DFT results

| Crystal | Space group | System | measured | Functional | Remark | Result |
|---|---|---|---|---|---|---|
| Ba4HfO6 | R-3c | +1.5% uniaxial strain along [0001] | - | PBEsol | - | lattice constant a 10.28 Å; lattice constant c 13.04 Å; density 6.873 g/cm³; mean distance to the nearest neighbour 2.349 Å; shortest distance from Hf to its first shell of neighbours 2.117 Å; longest distance from Hf to its first shell of neighbours 2.117 Å |
| Li2BiNbO6 | R-3 | - | - | PBE | - | mean electron effective mass 0.70 m_e |
| L12 TiCo3 | - | - | - | PBE | doubtful | net magnetic moment 0.7 μB/atom |
| WSiAs | P4/nmm | - | - | PBE | without LO-TO splitting | highest zone-center phonon frequency 434 cm-1 |
| Ta3VS10 | P4mm | - | - | PBE | - | density of states within about 0.4 eV of the Fermi level 0.467 states/eV per atom; spin polarisation near the Fermi level 22.16 %; largest spin moment on one atom 0.878 μB |
| Ga3NPAs | P3m1 | - | - | LDA | - | formation energy -0.3 eV/atom |
| TiSiO4 | F-43m | - | - | PBE | doubtful | calculated smallest direct gap 4.249 eV |
| ordered Zr0.5Ti0.5Se2 | P21/m | - | Zr0.5Ti0.5Se2 (P2/m): volume 23.13 Å³/atom (diffraction) | MACE-MPA-0+D3(BJ) (machine-learned potential) | - | volume 21 Å³/atom |
| SbNbSe4 | Cmmm | - | - | r²SCAN | - | density of states at the Fermi level 0.277 states/eV per atom |
| PbSnSTe | Amm2 | - | - | HSE06 | - | calculated smallest direct gap 1.052 eV |
| simple cubic Bi | Pm-3m | - | - | r²SCAN | doubtful | mean Fermi velocity 17.13 10⁵ m/s |
| ordered Sn0.75Ge0.25O2 | Cmmm | under uniaxial strain of +1% in the [010] direction | - | PBE | - | calculated band gap 0.7 eV |
| NiCdZn2O4 | Cm | - | - | PBE | - | calculated band gap 0.0 eV |
| Nb7Co6 | R-3m | +1% [0001] uniaxial strain, lateral dimensions fixed | - | PBEsol | - | density of states within about 0.4 eV of the Fermi level 1.091 states/eV per atom; energy relative to the unstrained cell 1.416 meV/atom; uniaxial stress, positive in tension 3.728 GPa |
| ordered Mg0.5Zn0.5O | P3m1 | +0.8% (0001) biaxial strain | - | PET-OMat-S+D3(BJ) (machine-learned potential) | - | energy relative to the unstrained cell 0.831 meV/atom; mean in-plane stress, positive in tension 1.384 GPa |
| K3TaNb2O9 | Amm2 | +4.5% (100) biaxial strain | - | PBEsol | - | energy relative to the unstrained cell 27.33 meV/atom; mean in-plane stress, positive in tension 6.100 GPa |